First-principles data

Q: What does HSE06 give for Mg2Y2Rh4SnSi3 (C2/m) (P-1 order with 46% unlike pairs)?
A: The theoretical E$_g$ is 0.00 eV.

Task: estimate the r²SCAN result for SrCr2O5 (P21/m).
Answer: net spin moment 0.00 Bohr magnetons per atom

Task: estimate the r2SCAN+D3(BJ) result for HfTa$_2$S$_2$Se$_4$ (P3m1).
Answer: density of states N(E) averaged over approximately E$_F$ ± 0.2 eV 0.576 states/eV per atom

Q: What does HSE06 give for In2BP2As (I-4m2)?
A: The theoretical smallest direct gap is 0.708 eV.

Task: estimate the MS0 result for Ag7Sn2 (P-3m1) (remark: doubtful: it includes the strain energy of another functional's geometry).
Answer: formation energy from the elements -0.02 eV per atom

Q: What does LDA (VWN) give for La$_2$SbSe (Fd$\bar{3}$m) (+2.4% isotropic strain within the (001) plane)?
A: The density of states N(E) averaged over approximately E$_F$ ± 0.4 eV is 0.547 states/eV per atom.

Q: What does r²SCAN give for RuNi$_2$Pt$_2$Pd intermetallic (I4mm) (remark: doubtful)?
A: The relative energy E$_{rel}$ (reference: I$\bar{4}$m2 ordering) is 10.46 meV per atom.

Task: estimate the LDA result for strontium magnesium palladium antimonide (Sr$_2$MgPd$_4$Sb$_3$) (P$\bar{4}$m2) ((100) biaxial strain, ε$_∥$ = +3.6%, ε$_⊥$ = 0).
Answer: density of states N(E) averaged over approximately E$_F$ ± 0.2 eV 0.466 states/eV per atom

Q: What does EV93 give for niobium tin carbide (Nb$_3$SnC) (Cmcm)?
A: The density of states N(E) averaged over approximately E$_F$ ± 0.2 eV is 0.625 states/eV per atom.

Task: estimate the r²SCAN result for beryllium zinc lead arsenide (BeZnPb$_2$As$_4$) (I$\bar{4}$2m) (keeping the BeZnSn$_2$As$_4$ lattice).
Answer: reflectance R at λ = 589 nm 42.08 %, n(589 nm) 3.683, imaginary refractive index (589 nm) 1.872, n(193 nm) 1.189 and imaginary refractive index (193 nm) 2.445

Task: estimate the SevenNet-0 (machine-learned potential) result for barium mercury germanide (BaHgGe) (P6$_3$/mmc).
Answer: lowest zone-centre optic mode frequency (negative when imaginary) 33.63 cm⁻¹

Q: What does SCAN0 give for indium gallium aluminum antimonide (In$_3$GaAl$_2$Sb$_6$) (C222)?
A: The theoretical E$_g$ is 1.35 eV.

Task: estimate the GGA-PBEsol result for MgLi2PbS4 (I-42m).
Answer: Debye temperature derived from elastic moduli 242.2 K

Task: estimate the LDA result for V$_2$Cu$_3$ intermetallic (I4/mmm) (remark: doubtful: the average over energy may be far from the value at the Fermi level itself, and can even change the other way).
Answer: density of states N(E) averaged over approximately E$_F$ ± 0.2 eV 0.994 states/eV per atom

Q: What does LDA give for Ag2Zn2F7 (C2/m) (remark: doubtful: the average over energy may be far from the value at the Fermi level itself, and can even change the other way)?
A: The density of states N(E) averaged over approximately E$_F$ ± 0.4 eV is 0.400 states/eV per atom.

Task: estimate the MACE-MPA-0 (machine-learned potential) result for cesium rhodium selenide (CsRhSe$_2$) (R$\bar{3}$m).
Answer: mean atomic volume 26.1 Å^3/atom

Task: estimate the r²SCAN result for La$_3$Pt$_3$InGaSn (Pm) (-3% isotropic strain within the (100) plane).
Answer: density of states N(E) averaged over approximately E$_F$ ± 0.2 eV 0.558 states/eV per atom, energy difference ΔE with respect to the unstrained lattice 21.73 meV per atom and ⟨σ$_∥$⟩ (tension positive) -5.128 GPa

Task: estimate the LDA result for ordered Ga$_{0.5}$Al$_{0.5}$Bi (Pmm2).
Answer: theoretical E$_g$ 0.00 eV

Task: estimate the r2SCAN+rVV10 result for C$_{24}$H$_{15}$F$_6$O$_8$PS$_8$ (P$\bar{1}$).
Answer: formation energy from the elements -0.52 eV per atom

Task: estimate the r²SCAN result for NaBrF$_2$ (R$\bar{3}$m) (-2.4% isotropic strain within the (0001) plane).
Answer: mean atomic volume 17.3 Å^3/atom

Task: estimate the B3LYP result for cubic inverse perovskite Ca$_3$GeO (at 4 GPa).
Answer: theoretical E$_g$ 0.94 eV
As measured, Ca3GeO (Imma) has an optical gap of 0.8 eV (from a Tauc plot for a direct gap, at room temperature, by diffuse reflectance, on a pressed powder).

Task: estimate the RS-DDH result for Sr2OPo (P4/nmm).
Answer: theoretical E$_g$ 2.82 eV

Task: estimate the GGA-PBEsol result for TaW$_2$Ti$_4$Nb$_2$ intermetallic (C2/m).
Answer: mean atomic volume 16.5 Å^3/atom

Task: estimate the PBE0 result for Sc$_2$GeSe$_4$ (Fd$\bar{3}$m).
Answer: theoretical smallest direct gap 1.934 eV